According to r²SCAN, the Ta-V compound TaV (space group Cmmm, No. 65) has a K_0 of 169 GPa.
According to r²SCAN, Nb₃₆Ga₁₇C₁₈P (space group P-6m2, No. 187) has a K_0 of 190 GPa.
At the r²SCAN+rVV10 level, CsSnTeSe₂ (space group P-1, No. 2) shows a K_0 of 17 GPa.
At the r²SCAN+rVV10 level, ordered AgInSe₁.₅S₀.₅ (space group C2, No. 5) shows a K_0 of 36 GPa.
At the r²SCAN level, YSbSe₃ (space group Pnma, No. 62) shows a K_0 of 31 GPa.
According to r²SCAN, the scandium magnesium boride ScMgB (space group P-3m1, No. 164) has a K_0 of 77 GPa.
According to r²SCAN, Sc₇NbB₂₄O₄₈ (space group P1, No. 1) has a K_0 of 44 GPa.
At the r²SCAN level, the zirconium iron antimonide Zr₅FeSb₃ (space group P6₃/mcm, No. 193) shows a K_0 of 120 GPa.
According to r²SCAN, MoSi2-type Ti2Pd (space group I4/mmm) has a K_0 of 152 GPa.
At the r²SCAN level, Sc2FeRh5B2 (space group P4/mbm) shows a K_0 of 213 GPa.
According to r²SCAN, Sr3Au4Ge4 (space group Immm) has a K_0 of 68 GPa.
At the r²SCAN level, the Hf-Ni-Pd compound Hf₂Ni₂Pd (space group I4/mmm, No. 139) shows a K_0 of 172 GPa.
At the r²SCAN+rVV10 level, distorted-rutile NbO₂ (space group I4₁/a, No. 88) shows a K_0 of 243 GPa. In the lab, it shows a bulk modulus of 236 GPa (distorted rutile (alpha), single crystal, ultrasonic measurements).
According to r²SCAN, Mg2Mo3O8 (space group P63mc) has a K_0 of 180 GPa.
According to r²SCAN, Cu₁₆Zn₇MnSn₈S₃₂ (space group I-4, No. 82) has a K_0 of 77 GPa.
At the r²SCAN level, ordered AgInTe₁.₅S₀.₅ (space group C2, No. 5) shows a K_0 of 44 GPa.
At the r²SCAN level, Mg2Ag5Cd5 (space group C2/m) shows a K_0 of 77 GPa.
At the r²SCAN+rVV10 level, the silver gallium telluride AgGaTe₂ (space group I-42d, No. 122) shows a K_0 of 49 GPa. In the lab, AgGaTe2 (I-42d) shows a bulk modulus of 41.21 GPa (powder).
At the r²SCAN level, the scandium tantalum carbide ScTaC₂ (space group R-3m, No. 166) shows a K_0 of 244 GPa.
At the r²SCAN level, the Ti-Co-Zn compound Ti₃Co₄Zn (space group R-3m, No. 166) shows a K_0 of 167 GPa.
At the r²SCAN level, the barium yttrium oxide Ba₅YO₆ (space group C2/m, No. 12) shows a K_0 of 82 GPa.
According to r²SCAN, InGaTe (space group P3m1) has a K_0 of 30 GPa.
At the r²SCAN level, the U-Ti-Tc compound UTi₃Tc₄ (space group Pmmm, No. 47) shows a K_0 of 204 GPa.
According to r²SCAN, the Nd-Ni-Al compound NdNiAl (space group P-62m, No. 189) has a K_0 of 88 GPa.
At the r²SCAN level, the Y-Sc-Pt compound Y₂ScPt (space group Pnma, No. 62) shows a K_0 of 61 GPa.
At the r²SCAN level, Mn2B3 (space group Cmcm) (no spin) shows a K_0 of 314 GPa.
According to r²SCAN, the vanadium molybdenum silicide VMo₄Si₃ (space group I4/mcm, No. 140) has a K_0 of 250 GPa.
According to r²SCAN+rVV10, the Sc-Ir-In compound Sc₃Ir₂In₃ (space group P-62m, No. 189) has a K_0 of 114 GPa.
According to r²SCAN, the zirconium copper silicide ZrCu₄Si₂ (space group P4₂/mnm, No. 136) has a K_0 of 158 GPa.
At the r²SCAN+rVV10 level, the copper scandium sulfide CuScS₂ (space group P3m1, No. 156) shows a K_0 of 94 GPa.
According to r²SCAN+rVV10, InSb₂S₄I (space group C2/m, No. 12) has a K_0 of 33 GPa.
According to r²SCAN+rVV10, NaSbP₂S₆ (space group P2₁, No. 4) has a K_0 of 22 GPa.